Computed values

* Ru2RhAl (P4/mmm): LDA C13 225.2 GPa, C33 384.7 GPa, C44 153.1 GPa, VRH Poisson's ratio 0.356, isotropic aggregate VP 6.114 km s⁻¹, transverse elastic wave velocity in the polycrystal 2.890 km s⁻¹
* K4Li2AlGaP4 (I222), -1.5% biaxial strain in the (001) plane: HSE06 calculated electronic band gap 2.55 eV
* CuAgSi4P6 (No. 8): PBEsol calculated electronic band gap 0.00 eV
* W4CoP (No. 124): PBEsol mean atomic volume 13.8 Å3/atom
* Hf3NbO8 (No. 65): SevenNet-0 (machine-learned potential) (remark: without LO-TO splitting) ω_max(Γ) 617 cm⁻¹
* CH3GeNO (No. 62): r2SCAN+D3(BJ) formation energy per atom -0.23 eV atom⁻¹
* K2Al3 (I4/mmm): r2SCAN (remark: doubtful) directionally averaged hole effective mass (harmonic mean) 0.550 m_e
* BaPb3S4 (No. 123): MS0 formation energy per atom -0.94 eV atom⁻¹
* Zr2Ir2Al3Ga (Cm), +3% biaxial strain in the (010) plane: r2SCAN maximum distance from Ga to its first-shell neighbors 3.292 Å, out-of-plane strain ε⊥ for the (010) orientation -3.127 %
* RbMnC3N3 (No. 225): PBEsol+SOC net magnetization 0.12 μ_B/atom
* ordered Hg0.5Mg0.5S (No. 160): vdW-DF lowest optical-branch frequency at the BZ center (negative for an imaginary mode) 47.54 cm⁻¹
* Ba2Pd3P3 (No. 71): r2SCAN electronic density of states near the Fermi level (within about 0.4 eV) 0.341 states/eV per atom
* L12 CrPt3, +1.5% biaxial strain in the (110) plane: PBEsol mean atomic volume 14.6 Å3/atom; vs measured: unstrained CrPt3 (Pm-3m): volume 14.52 Å³/atom (diffraction)
* B2 AgCd, +2.25% biaxial strain in the (001) plane: SCAN calculated electronic band gap 0.00 eV; vs measured: unstrained AgCd (Pm-3m): band gap 0 eV (metallic, no gap)
* ordered Ag2Sn0.5Si0.5S3 (No. 8), +1.5% shear strain between [100] and [010]: HISS calculated electronic band gap 1.49 eV
* TaIr3Al2 (No. 123): r2SCAN mass per unit volume 15.79 g/cm3, average nearest-neighbour interatomic distance 2.616 Å, unit-cell parameter a 2.919 Å, unit-cell edge length c 10.02 Å, avg. NN distance at the Ta site (12 neighbors) 2.849 Å
* Cs2Ca2H2Cl3F (Cmme): PBEsol transverse elastic wave velocity in the polycrystal 2.352 km s⁻¹, θD from the mean sound velocity 266.1 K
* C27H22N2O (P-1), at 3 GPa: rVV10 directionally averaged hole effective mass (harmonic mean) 2.025 m_e
* L10 TiIr, -2.4% uniaxial strain along [001]: vdW-DF-cx electronic density of states near the Fermi level (within about 0.2 eV) 0.978 states/eV per atom, Fermi velocity averaged over the Fermi surface 4.148 10⁵ m/s, uniaxial tensile stress (negative in compression) -4.960 GPa
* H3Se2 (No. 1): HSE06+D3(BJ) (remark: doubtful) directionally averaged hole effective mass (harmonic mean) 1.998 m_e
* USbSe (No. 129): PBEsol+SOC calculated electronic band gap 0.00 eV
* HfSnS2Te2 (No. 164): r2SCAN+D3(BJ) reflectivity at 589 nm 21.76 %, index of refraction at 589 nm 2.148, k at 589 nm 1.035, index of refraction at 193 nm 2.192, k at 193 nm 2.179
* Rb2AgLaCl6 (No. 225): HSE06@PBE calculated Eg^dir 5.575 eV
* Ti3C (No. 63): PBEsol formation energy per atom -0.40 eV atom⁻¹